Zr2Nb5 (I4/mmm) by DFT-r2SCAN -> electronic density of states near the Fermi level (within about 0.2 eV) 1.418 states/eV per atom
tetragonal strontium rhodium iridium germanide SrRhIrGe2 (I-4m2), +1.5% biaxial strain in the (110) plane by DFT-HSE06 -> electronic density of states near the Fermi level (within about 0.2 eV) 0.191 states/eV per atom
rhombohedral cadmium osmium bromide CdOsBr6 (R-3) by DFT-r2SCAN -> electronic density of states near the Fermi level (within about 0.2 eV) 0.927 states/eV per atom
rhombohedral Ti-Nb-Pt-Al compound TiNb2Pt4Al (R-3m) by MS2 -> electronic density of states near the Fermi level (within about 0.2 eV) 0.747 states/eV per atom
tetragonal zinc gold phosphide ZnAu5P (P4/mmm) by DFT (LDA) (remark: doubtful) -> electronic density of states near the Fermi level (within about 0.2 eV) 0.375 states/eV per atom
La2Ni4CuSi3 (P-4m2) by DFT-r2SCAN -> electronic density of states near the Fermi level (within about 0.2 eV) 0.650 states/eV per atom
tetragonal Rh-Cu compound Rh8Cu (I4/mmm), +3% shear strain between [001] and [100] by DFT-r2SCAN -> electronic density of states near the Fermi level (within about 0.2 eV) 1.641 states/eV per atom, elastic strain energy 5.963 meV/atom, shear component of the stress tensor 4.650 GPa
gupeiite (Fe3Si), -4.5% uniaxial strain along [111] by DFT-r2SCAN -> electronic density of states near the Fermi level (within about 0.2 eV) 0.696 states/eV per atom, average Fermi velocity 4.006 10⁵ m/s, spin polarization near the Fermi level -37.21 %, largest local magnetic moment (spin contribution) 2.642 μB [experiment: unstrained Fe3Si (DO3 ordered, Fm-3m): ordered moment 1.35 μB (for Fe, polarized neutron diffraction)]
orthorhombic tantalum niobium boride TaNbB3 (Amm2) by TM -> electronic density of states near the Fermi level (within about 0.2 eV) 0.263 states/eV per atom
trigonal lanthanum titanium oxide LaTiO3 (P3m1), on the lattice of LaScO3 by revTPSS -> electronic density of states near the Fermi level (within about 0.2 eV) 0.470 states/eV per atom, spin polarization near the Fermi level 99.91 %, largest local magnetic moment (spin contribution) 0.875 μB [experiment: unstrained LaTiO3 (orthorhombically distorted perovskite, Pnma): ordered moment 0.46 μB (for Ti, neutron scattering)]
tetragonal Nb-Ni-Al compound NbNi2Al3 (P4/mmm) by DFT (LDA) -> electronic density of states near the Fermi level (within about 0.2 eV) 0.388 states/eV per atom
monoclinic Hf-Co-Ni compound Hf2Co3Ni4 (C2/m) by DFT-r2SCAN -> electronic density of states near the Fermi level (within about 0.2 eV) 0.723 states/eV per atom, spin polarization near the Fermi level -29.72 %, largest local magnetic moment (spin contribution) 1.484 μB
tetragonal Ti-Co-Ag compound Ti4CoAg (P4/mmm) by DFT (LDA) -> electronic density of states near the Fermi level (within about 0.2 eV) 0.759 states/eV per atom, largest local magnetic moment (spin contribution) 0.000 μB
NbV3CN3 (P3m1) by DFT-PBEsol -> electronic density of states near the Fermi level (within about 0.2 eV) 0.712 states/eV per atom, spin polarization near the Fermi level -7.53 %, largest local magnetic moment (spin contribution) 0.217 μB
TaMnPt6 (P4/mmm) by DFT-r2SCAN -> electronic density of states near the Fermi level (within about 0.2 eV) 0.465 states/eV per atom, spin polarization near the Fermi level 4.49 %, largest local magnetic moment (spin contribution) 4.329 μB, m_L (most magnetic element) 0.019 μB
monoclinic HfS2Se2Ta (C2/m) by OFR2 -> electronic density of states near the Fermi level (within about 0.2 eV) 0.370 states/eV per atom
monoclinic Y-Ru-Zn compound Y3Ru2Zn4 (C2/m), +1% biaxial strain in the (001) plane by DFT-HSE06 -> electronic density of states near the Fermi level (within about 0.2 eV) 0.453 states/eV per atom, elastic strain energy 1.282 meV/atom, average in-plane stress (tensile positive) 1.018 GPa
rhombohedral scandium indium sulfide Sc2InS (R-3m) by AM05 -> electronic density of states near the Fermi level (within about 0.2 eV) 0.497 states/eV per atom, average Fermi velocity 4.020 10⁵ m/s
orthorhombic V-Cr-Al compound V2Cr2Al5 (Immm) by optPBE-vdW -> electronic density of states near the Fermi level (within about 0.2 eV) 0.744 states/eV per atom, spin polarization near the Fermi level -2.38 %, largest local magnetic moment (spin contribution) 1.088 μB
cubic Cu-Ag compound CuAg7 (Fm-3m), -1% biaxial strain in the (100) plane by DFT-r2SCAN -> electronic density of states near the Fermi level (within about 0.2 eV) 0.261 states/eV per atom, elastic strain energy 2.006 meV/atom, average in-plane stress (tensile positive) -1.895 GPa
tetragonal Ti-Au-Al compound Ti2AuAl (I4/mmm) by SCAN+rVV10 -> electronic density of states near the Fermi level (within about 0.2 eV) 1.181 states/eV per atom, average Fermi velocity 3.282 10⁵ m/s
TaNbSi3C5 (P3m1), +2% uniaxial strain along [1-100] by DFT-HSE06 -> electronic density of states near the Fermi level (within about 0.2 eV) 0.213 states/eV per atom
rhombohedral potassium technetium bromide KTcBr6 (R-3) by OFR2 (remark: doubtful: a missing or small moment may come from starting with too little spin, or none) -> electronic density of states near the Fermi level (within about 0.2 eV) 1.393 states/eV per atom
tetragonal ClIn2O4Sm (P4/mmm), on the lattice of SmBi2O4Cl by SOGGA -> electronic density of states near the Fermi level (within about 0.2 eV) 0.601 states/eV per atom, spin polarization near the Fermi level 90.94 %, largest local magnetic moment (spin contribution) 4.924 μB
tetragonal iridium silicide Ir8Si (I4/mmm), on the lattice of Ni8Si by optB88-vdW -> electronic density of states near the Fermi level (within about 0.2 eV) 0.752 states/eV per atom
orthorhombic indium sulfide In3S4 (Cmmm) by LDA+SOC -> electronic density of states near the Fermi level (within about 0.2 eV) 0.138 states/eV per atom
hexagonal Li-Bi compound LiBi (P63/mmc) by DFT-r2SCAN (remark: doubtful) -> electronic density of states near the Fermi level (within about 0.2 eV) 0.361 states/eV per atom
La2YSbP (Pmc21) by AM05 -> electronic density of states near the Fermi level (within about 0.2 eV) 0.914 states/eV per atom
orthorhombic GeHfNb2Si2Ti3 (Amm2) by LAK -> electronic density of states near the Fermi level (within about 0.2 eV) 0.333 states/eV per atom
orthorhombic Ba-Ni compound Ba4Ni (Fdd2), +1% biaxial strain in the (001) plane by DFT-PBEsol -> electronic density of states near the Fermi level (within about 0.2 eV) 0.861 states/eV per atom, elastic strain energy 0.649 meV/atom, average in-plane stress (tensile positive) 0.253 GPa
tetragonal Hf-V-Fe compound Hf3VFe4 (P4/mmm) by DFT (LDA) -> electronic density of states near the Fermi level (within about 0.2 eV) 0.873 states/eV per atom, spin polarization near the Fermi level 22.01 %, largest local magnetic moment (spin contribution) 0.350 μB, magnetocrystalline anisotropy energy (MAE, easy axis positive) 0.004 meV/atom, magnetocrystalline anisotropy constant K (K > 0 for an easy axis) 0.043 MJ/m³, m_L (most magnetic element) 0.004 μB
Ti4Ga3Al (Pmm2), on the lattice of Zr4Ga3Al by MS-B86bl -> electronic density of states near the Fermi level (within about 0.2 eV) 0.936 states/eV per atom